Q: What does GGA-PBEsol give for Ag2ZnSiO4 [I-42m]?
A: The lowest zone-center optical phonon frequency (negative if imaginary) is -26.91 cm⁻¹.

Q: What does r²SCAN give for cubic Pd7Sn [Fm-3m]?
A: The lowest zone-center optical phonon frequency (negative if imaginary) is 70.56 cm⁻¹, the λ_e-ph is 0.206 and the 300 K electron mean free path is 7.119 nm.

Task: estimate the HSE result for GaAlO2 [R-3m].
Answer: lowest zone-center optical phonon frequency (negative if imaginary) 119.6 cm⁻¹

Task: estimate the GGA-PBEsol result for hexagonal Mg3CdO4 [P-6m2].
Answer: lowest zone-center optical phonon frequency (negative if imaginary) 110.3 cm⁻¹, direction-averaged optical dielectric constant 3.657 and mean long-wavelength refractive index 1.912

Q: What does MACE-MPA-0 (machine-learned potential) give for tetragonal HfNbRuZn [I4/mmm] (+2.25% shear strain between [001] and [110]) (remark: doubtful: it relaxed to a cell whose proportions differ from the given one's by over 8%)?
A: The lowest zone-center optical phonon frequency (negative if imaginary) is 70.00 cm⁻¹.

Task: estimate the HSE result for orthorhombic Ta2PdSi2 [Immm].
Answer: lowest zone-center optical phonon frequency (negative if imaginary) 76.21 cm⁻¹

Task: estimate the SevenNet-l3i5 (machine-learned potential) result for tetragonal tungsten digermanide (WGe2) [I4/mmm].
Answer: lowest zone-center optical phonon frequency (negative if imaginary) 121.8 cm⁻¹

Q: What does PET-OMat-S (machine-learned potential) give for trigonal Zr4CN3 [P-3m1]?
A: The lowest zone-center optical phonon frequency (negative if imaginary) is 108.8 cm⁻¹.

Q: What does r2SCAN+D3(BJ) give for ScBrI2 [C2/m] (at 3 GPa)?
A: The lowest zone-center optical phonon frequency (negative if imaginary) is 49.76 cm⁻¹.

Q: What does GGA-PBEsol give for BaSr3Co2Pd2N2 [Fmmm] (+1% biaxial strain in the (010) plane)?
A: The lowest zone-center optical phonon frequency (negative if imaginary) is -34.50 cm⁻¹.

Experiment gives AlAs (F-43m) a thermal conductivity of 0.8 W/(cm K), or 80 W/(m K) (300 K) and a thermal conductivity of 98 W/(m K) (300 K). Experiment gives AlAs (sphalerite, F-43m) a thermal conductivity of 84 W/(m K) (300 K).
Task: estimate the r²SCAN result for wurtzite aluminium arsenide [P63mc].
Answer: lowest zone-center optical phonon frequency (negative if imaginary) 76.62 cm⁻¹, κ_l,avg (300 K) 90.43 W/mK, basal-plane (⊥ c) lattice thermal conductivity at T = 300 K 91.09 W/mK, κ_ph ∥ c at 300 K 89.10 W/mK and κ_l,avg (300 K, no isotope scattering) 90.43 W/mK

Q: What does PET-OMAD-S (machine-learned potential) give for orthorhombic Cs2PdTe2 [Immm]?
A: The lowest zone-center optical phonon frequency (negative if imaginary) is 42.32 cm⁻¹.

Q: What does PET-OMat-S (machine-learned potential) give for tetragonal IrNi2GaB [P4/mmm]?
A: The lowest zone-center optical phonon frequency (negative if imaginary) is 33.99 cm⁻¹.

Task: estimate the r²SCAN result for cubic KRbNaBiF6 [F-43m] (on the lattice of KRbNaInF6).
Answer: lowest zone-center optical phonon frequency (negative if imaginary) -111.3 cm⁻¹

Task: estimate the SevenNet-l3i5+D3(BJ) (machine-learned potential) result for NaAcSbH [P-6m2] (+2% uniaxial strain along [0001], other dimensions held).
Answer: lowest zone-center optical phonon frequency (negative if imaginary) 26.54 cm⁻¹

Q: What does r²SCAN give for CaMg2H6 [P4/mmm] (+2.4% biaxial strain in the (110) plane, other dimensions held)?
A: The lowest zone-center optical phonon frequency (negative if imaginary) is 116.1 cm⁻¹, the direction-averaged optical dielectric constant is 3.511 and the mean long-wavelength refractive index is 1.874.